Computed values

- Nb2Zr2HfN5 [R3m, rhombohedral], (0001) plane strained biaxially by +1.6%, remaining dimensions unchanged: DFT-PBE density of states within about 0.2 eV of the Fermi level 0.377 states/eV per atom, energy relative to the unstrained cell 10.85 meV/atom, mean in-plane stress, positive in tension 8.962 GPa
- A15 GaMo3, under biaxial strain of -2% in the (001) plane: DFT-PBE calculated band gap 0.0 eV [experiment: unstrained GaMo3 (A15, Pm-3n): band gap 0 eV (a metal, no gap)]
- Sn3S5Se [P3m1], +1.5% biaxial strain in the (0001) plane: PET-MAD-S 1.6+D3(BJ) (machine-learned potential) energy relative to the unstrained cell 5.096 meV/atom, mean in-plane stress, positive in tension 2.272 GPa
- ordered NbS1.5Se0.5 [P3m1, trigonal]: PBE+D3(BJ) energy relative to the P-6m2 order with 15% unlike pairs -4.464 meV/atom
- B2 CoFe [Pm-3m], at 7.5 GPa: DFT-PBE lattice constant a 2.817 Å, density 8.523 g/cm³, mean distance to the nearest neighbour 2.440 Å, mean distance from the Co site to its 8 nearest neighbours 2.440 Å [experiment: CoFe (wairauite, Pm-3m) at ambient pressure: density 8.23 g/cm³ (calculated from X-ray cell); CoFe (Pm-3m) at ambient pressure: a = 2.856 Å]
- arsenic(III) selenide, 2D sheet: DFT-PBEsol calculated smallest direct gap 0.854 eV
- AlGaIn2O6 [P-6m2, hexagonal]: MACE-MPA-0 (machine-learned potential) formation energy -2.2 eV per atom
- Sn2Cu3Mn3 [P-6m2, hexagonal]: DFT-PBEsol density of states at the Fermi level 0.818 states/eV per atom, spin polarisation near the Fermi level -51.27 %, largest spin moment on one atom 2.772 μB
- SnInCu6 [Pmm2, orthorhombic]: DFT-PBE volume 16 Å³ per atom
- AlAg [R-3m, rhombohedral]: AM05 volume 16 Å³ per atom
- NbTaLiNaO6 [C2, monoclinic]: HSE06@PBE calculated band gap 5.8 eV
- PbLi2NAs [P4/mmm, tetragonal], under biaxial strain of -0.5% in the (001) plane: DFT-PBE strain normal to the (001) plane 0.242 %
- ordered Ge0.25Si0.75O2 [C2/m, monoclinic], under biaxial strain of -1% in the (100) plane: DFT-PBE calculated smallest direct gap 3.930 eV
- V3AlO6 [R3, rhombohedral], uniaxial strain ε = -1.2% along [0001]: DFT-PBE volume 10 Å³ per atom
- ReTaSe4 [P-6m2, hexagonal], under 0.5 GPa pressure: PBE+D3(BJ) density of states within about 0.2 eV of the Fermi level 0.779 states/eV per atom
- romarchite (stannous oxide), (001) plane strained biaxially by +2.4%, remaining dimensions unchanged: optB88-vdW (remark: doubtful: the pseudopotential, basis or grid may have caused an error; without LO-TO splitting) highest zone-center phonon frequency 396 cm⁻¹